Simulation summary

* LiNbFeSn in F-43m: optB86b-vdW lowest q = 0 optical phonon frequency ν_opt (minus sign if imaginary) 191.8 cm-1
* Ti2TaMoGeSi in Pm, #6: GGA-PBEsol DOS near EF (about ±0.4 eV) 0.687 states/eV per atom
* Pb2CdSnSe2S2 in Pm, #6, -1.6% equibiaxial strain in (100): MACE-MPA-0 (machine-learned potential) strain energy 2.820 meV per atom, direction-averaged in-plane stress σip (positive for tension) -1.092 GPa
* CaTiPb2O6 in F-43m, #216: GGA-PBEsol E_onset (α = 10 μm⁻¹) 3.162 eV, R(589 nm) 23.20 %, refractive index n (λ = 589 nm) 2.859, extinction coefficient κ (λ = 589 nm) 0.000, refractive index n (λ = 193 nm) 2.018, extinction coefficient κ (λ = 193 nm) 1.573
* CuPb4S2Te3 in I4mm, #107: PET-OMat-S (machine-learned potential) mean atomic volume 30.2 Å3/atom
* Ti2W3Sn in Cmmm: r²SCAN heat of formation 0.21 eV atom⁻¹
* Sc6ZnSe2 in P-62m: PET-OMat-S (machine-learned potential) lowest q = 0 optical phonon frequency ν_opt (minus sign if imaginary) 73.39 cm-1
* Zr2C (dizirconium carbide) in P-3m1, #164: PET-OMat-S (machine-learned potential) mean atomic volume 17.4 Å3/atom
* FeNbF6 in Fm-3m, at 6 GPa: r²SCAN a-axis length 7.851 Å, ρ 3.607 g/cm^3, average nearest-neighbor distance 1.960 Å, minimum first-shell coordination distance d_min of Fe 1.960 Å, longest Fe–neighbour distance in the first coordination sphere 1.960 Å, relative change in volume ΔV/V0 -5.284 %
* Co4Pd3 in C2/m, no spin: r²SCAN DOS near EF (about ±0.2 eV) 2.355 states/eV per atom
* V4RhPt in F-43m, #216, +3.6% biaxial (001) strain at constant perpendicular cell length: r²SCAN average nearest-neighbor distance 2.588 Å, minimum first-shell coordination distance d_min of Rh 2.853 Å, longest Rh–neighbour distance in the first coordination sphere 3.035 Å
* Ca2CrO4 in I4/mmm, #139, +3% [110]/[001] shear strain: GGA-PBEsol DOS near EF (about ±0.2 eV) 0.324 states/eV per atom, spin polarization near EF 85.36 %, maximum spin magnetic moment on a single atom 1.616 μ_B, strain energy 2.779 meV per atom, shear stress component 2.594 GPa
* Cs2NaNbOF5 in I4mm, #107: LDA (remark: doubtful: it includes the strain energy of another functional's geometry) heat of formation -3.16 eV atom⁻¹
* Y4Rh3Pt in P4/mmm, #123: optB88-vdW DOS near EF (about ±0.2 eV) 0.520 states/eV per atom
* VPtGa in Cmcm, #63: PBEsol+DMFT computed energy gap 0.00 eV
* Mg3Zn3S4Te2 in P3m1, #156: AM05 mean atomic volume 24.1 Å3/atom
* KLiCrO4 in I-4, #82, +2% biaxial (001) strain at constant perpendicular cell length: HSE (remark: doubtful) hole conductivity effective mass (directional harmonic mean) 5.993 m0
* GaSe in Pnnm: evGW@r²SCAN E_onset (α = 10 μm⁻¹) 2.689 eV, R(589 nm) 32.99 %, refractive index n (λ = 589 nm) 3.699, extinction coefficient κ (λ = 589 nm) 0.000, refractive index n (λ = 193 nm) 1.763, extinction coefficient κ (λ = 193 nm) 2.667; vs observed: GaSe (phase not stated): refractive index = 2.6 (mid-infrared)
* RbMgLiTe2 in I-4m2, #119: WC computed minimum direct band gap 2.353 eV
* Mn4NiC2As in P-6m2, #187: HSE (remark: doubtful) heat of formation 0.24 eV atom⁻¹
* Li2USe3 in C2/m, #12: SevenNet-0 (machine-learned potential) polycrystalline shear modulus in the Voigt-Reuss-Hill approximation 13.96 GPa, isotropic Young's modulus in the Voigt–Reuss–Hill (VRH) scheme 37.16 GPa, VRH Poisson's ratio 0.331, longitudinal sound velocity vl (polycrystalline) 3.046 km s⁻¹, shear sound speed (polycrystalline) 1.533 km s⁻¹, Debye temperature derived from elastic moduli 180.6 K
* TiV4Cr in F-43m, #216: PET-OMat-S (machine-learned potential) compression modulus 159 GPa
* LiAgVF6 in P312, #149: GGA-PBEsol mean atomic volume 12.0 Å3/atom
* Sr3Ta2TiO9 in P-3m1, -2.4% uniaxial strain along [11-20], other dimensions held: SevenNet-l3i5 (machine-learned potential) strain energy 6.243 meV per atom, uniaxial stress (+ tensile, − compressive) -6.517 GPa
* Li4CdN2 in C2/m, #12, +2.4% equibiaxial strain in (0001): LDA mean atomic volume 11.0 Å3/atom
* MoCl3 (molybdenum trichloride) in Pm-3m, #221, P = 1.5 GPa: LDA mean atomic volume 25.2 Å3/atom; vs observed: MoCl3 (C2/c) at ambient pressure: volume = 22.32 Å³/atom (diffraction)
* C22H12S2 in P21, #4: evGW0@r²SCAN computed energy gap 3.14 eV
* BaSnZrTiO6 in P4mm, #99: GGA-PBEsol mean atomic volume 13.7 Å3/atom
* Pb2SiO4 in Pnma: r²SCAN mean atomic volume 15.4 Å3/atom; vs observed: Pb2SiO4 (C2): volume = 16.01 Å³/atom (diffraction)
* hexagonal diamond Si in P63/mmc: mBJ electron effective mass m* 0.30 m0; vs observed: Si (Fd-3m): electron mass = 0.26 mₑ (a conductivity mass)
* gamma-tungsten trioxide, +1.5% biaxial (010) strain at constant perpendicular cell length: GGA-PBEsol electron effective mass m* 0.35 m0; vs observed: unstrained WO3 (P21/c): electron mass = 0.9 m_e (298 K, approximate value)
* MnAuCoGe in F-43m, #216: HSE magnetic moment per atom 1.62 Bohr magnetons per atom